DFT results

Task: estimate the rev-vdW-DF2 result for VPt2S2Se4 [P-3m1] (spins ferromagnetic).
Answer: magnetic moment 0.15 μB/atom

Q: What does PET-OMat-S (machine-learned potential) give for TaCo2 [Fd-3m, cubic] ((001)-plane biaxial strain: -0.75%)?
A: The volume is 12.5 Å³/atom.
When unstrained TaCo2 (Fd-3m) is measured, the volume is 12.59 Å³/atom (diffraction).

Q: What does r2SCAN give for InGaMgO4 [R3m, rhombohedral] ((0001)-plane biaxial strain: +1.6%, cell clamped out of plane) (remark: doubtful)?
A: The hole mass (harmonic mean over directions) is 2.922 m_e.

Q: What does SevenNet-l3i5 (machine-learned potential) give for La2HfSn2 [Immm, orthorhombic]?
A: The volume is 30.6 Å³/atom.